Computed values

Formula, Space group, Case, Functional, Calculated energy gap [eV], observed
ordered Ga0.5Al0.5N(11-20) surface, "R-3m, rhombohedral", 8.8-Å-thick slab, HSE06@PBE, 1.55, -
Cs4SnPb3I12, "I4/m, tetragonal", -, HSE06+D3(BJ), 1.95, -
antimony telluride, "C2/m, monoclinic", -, LDA (VWN), 0.00, "Sb2Te3 (layered quintuple-layer structure, R-3m): band gap = 0.2 eV (scanning tunneling spectroscopy)"
MoSSe, "P-3m1, trigonal", "two-dimensional crystal, thickness of 3 layers", PBE0@PBE, 1.57, "MoSSe (P3m1): optical gap = 1.68 eV (film, 1 layer, photoluminescence)"